{"formula": "MgPb5S2Se4", "sg": "P-1, triclinic", "case": "neutral antisite Se on the Pb sublattice (Se_Pb) (next to 2 S and 4 Se), 36-atom cell", "xc": "DFT-HSE06", "computed max. energy gap near E_F [eV]": 0.867, "computed E_gap (HOMO-LUMO) [eV]": 0.867}
{"formula": "Ba3SrTa2O9", "sg": "P-3m1, trigonal", "case": "Se substituting for Ta (Se_Ta), 1 in 4", "xc": "HISS", "computed max. energy gap near E_F [eV]": 2.578, "computed E_gap (HOMO-LUMO) [eV]": 1.739, "total spin magnetic moment of the cell [μ_B]": 1, "largest atomic spin magnetic moment [μ_B]": 0.165}
{"formula": "niobium oxytribromide", "sg": "P-421m, tetragonal", "case": "neutral Nb vacancy (V_Nb), 40-atom cell", "xc": "HSE06+D3(BJ)", "computed max. energy gap near E_F [eV]": 1.750, "computed E_gap (HOMO-LUMO) [eV]": 1.750, "total spin magnetic moment of the cell [μ_B]": 1, "largest atomic spin magnetic moment [μ_B]": 0.426}
{"formula": "barium titanate", "sg": "P21/m, monoclinic", "case": "Y substituting for Ba (Y_Ba), 1 in 6", "xc": "DFT-HSE06", "computed max. energy gap near E_F [eV]": 3.835, "computed E_gap (HOMO-LUMO) [eV]": 1.499, "total spin magnetic moment of the cell [μ_B]": 1, "largest atomic spin magnetic moment [μ_B]": 0.596, "expt.": "undoped BaTiO3 (P4mm): band gap = 3.2 eV"}
{"formula": "cubic magnesium peroxide", "xc": "DD-r2SCANH", "computed max. energy gap near E_F [eV]": 8.729, "computed E_gap (HOMO-LUMO) [eV]": 8.729, "expt.": "MgO2 (Pa-3): optical gap = 4.41 eV (nanostructure, UV-Vis absorption)"}
{"formula": "CuInCr4S8", "sg": "F-43m, cubic", "case": "P substituting for S (P_S) (next to 3 Cr and 1 In), 1 in 16", "xc": "DFT-HSE06", "computed max. energy gap near E_F [eV]": 0.636, "computed E_gap (HOMO-LUMO) [eV]": 0.000, "total spin magnetic moment of the cell [μ_B]": 23, "largest atomic spin magnetic moment [μ_B]": 3.083}
{"formula": "RaMnTeO6", "sg": "P312", "case": "neutral Mn interstitial, 27-atom cell", "xc": "DFT-PBEsol", "remark": "doubtful", "computed max. energy gap near E_F [eV]": 0.293}
{"formula": "LaYCu2O2Te2", "sg": "P4mm, tetragonal", "xc": "DFT-HSE06", "computed max. energy gap near E_F [eV]": 2.033, "computed E_gap (HOMO-LUMO) [eV]": 2.033}
{"formula": "magnesium sesquicarbide", "sg": "P21/c, monoclinic", "case": "F substituting for C (F_C) (2-fold site), 1 in 18", "xc": "DFT-r2SCAN", "remark": "doubtful", "computed max. energy gap near E_F [eV]": 0.630}
{"formula": "InGaS3", "sg": "P61, hexagonal", "case": "P substituting for S (P_S) (site 2 of 3), 1 in 18", "xc": "DFT-HSE06", "computed max. energy gap near E_F [eV]": 1.605, "computed E_gap (HOMO-LUMO) [eV]": 1.605, "total spin magnetic moment of the cell [μ_B]": 1, "largest atomic spin magnetic moment [μ_B]": 0.440, "expt.": "undoped InGaS3 (P61): band gap = 2.73 eV (imaging spectroscopic ellipsometry)"}
{"formula": "H2CdO2", "sg": "Cm", "case": "Zn substituting for Cd, 1 in 6", "xc": "GW (G0W0 from HSE06)", "computed max. energy gap near E_F [eV]": 4.337, "computed E_gap (HOMO-LUMO) [eV]": 4.337, "expt.": "H2CdO2 (P-3m1): band gap = 4.45 eV (nanostructure, 40 nm, optical absorption)"}
{"formula": "Mg2Cd4Se3Te3", "sg": "Cm, monoclinic", "case": "neutral Cd vacancy (V_Cd) (site 1 of 4), 36-atom cell", "xc": "DFT-HSE06", "computed max. energy gap near E_F [eV]": 1.768, "computed E_gap (HOMO-LUMO) [eV]": 0.000}
{"formula": "Cd2Zn2S3Se", "sg": "Fmm2", "xc": "DFT-HSE06", "computed max. energy gap near E_F [eV]": 2.258, "computed E_gap (HOMO-LUMO) [eV]": 2.258}
{"formula": "InGa2AlAs4", "sg": "I-4", "case": "neutral In interstitial, 40-atom cell", "xc": "DFT-PBEsol", "computed max. energy gap near E_F [eV]": 0.419, "computed E_gap (HOMO-LUMO) [eV]": 0.000}
{"formula": "CsSiP2O7F", "sg": "P21", "case": "Sb substituting for P (site 2 of 2), 1 in 8", "xc": "DD-RSH-CAM", "computed max. energy gap near E_F [eV]": 8.863, "computed E_gap (HOMO-LUMO) [eV]": 8.863}
{"formula": "FrMnO6At", "sg": "P312, trigonal", "case": "neutral Fr interstitial (Fr_i), 27-atom cell", "xc": "DFT-HSE06", "remark": "not the ground state; doubtful", "computed max. energy gap near E_F [eV]": 1.089}
{"formula": "Sc2GaAl5N8", "sg": "Cm, monoclinic", "case": "neutral Al vacancy (V_Al) (site 2 of 4), 64-atom cell", "xc": "mBEEF", "computed max. energy gap near E_F [eV]": 2.478, "computed E_gap (HOMO-LUMO) [eV]": 0.811}
{"formula": "Li2MgMnF6", "sg": "R3, rhombohedral", "xc": "DFT-HSE06", "computed max. energy gap near E_F [eV]": 5.939, "computed E_gap (HOMO-LUMO) [eV]": 5.939, "largest atomic spin magnetic moment [μ_B]": 4.428}
{"formula": "Mg3SSe2", "sg": "Cc, monoclinic", "case": "Te substituting for S (Te_S), 1 in 6", "xc": "PBEsol+D3(BJ)", "computed max. energy gap near E_F [eV]": 2.514, "computed E_gap (HOMO-LUMO) [eV]": 2.514}
{"formula": "WMo2Te6", "sg": "P-6m2", "case": "neutral Te vacancy (site 3 of 3), 36-atom cell", "xc": "SCAN0", "remark": "doubtful", "computed max. energy gap near E_F [eV]": 1.509, "computed E_gap (HOMO-LUMO) [eV]": 1.509}
{"formula": "strontium metatantalate", "sg": "P4/mmm, tetragonal", "case": "neutral Sr vacancy (V_Sr), 36-atom cell", "xc": "DFT-HSE06", "computed max. energy gap near E_F [eV]": 3.685, "computed E_gap (HOMO-LUMO) [eV]": 0.000, "expt.": "undoped SrTa2O6 (phase not stated): band gap = 4.4 eV (powder)"}
{"formula": "ordered Hf0.25Zr0.75O2", "sg": "P-4m2, tetragonal", "case": "Y substituting for Zr (Y_Zr) (site 1 of 2), 8.33% Y", "xc": "DFT-HSE06", "computed max. energy gap near E_F [eV]": 5.627, "computed E_gap (HOMO-LUMO) [eV]": 0.000, "total spin magnetic moment of the cell [μ_B]": 0.998, "largest atomic spin magnetic moment [μ_B]": 0.064}
{"formula": "Na2AgSbCl6", "sg": "R3, rhombohedral", "xc": "DFT-HSE06", "computed max. energy gap near E_F [eV]": 3.409, "computed E_gap (HOMO-LUMO) [eV]": 3.409}
{"formula": "CuInGa4Se8", "sg": "P-42m", "case": "As substituting for Se (next to 1 Cu and 2 Ga), 1 in 16", "xc": "DD-r2SCANH", "computed max. energy gap near E_F [eV]": 0.577, "computed E_gap (HOMO-LUMO) [eV]": 0.000}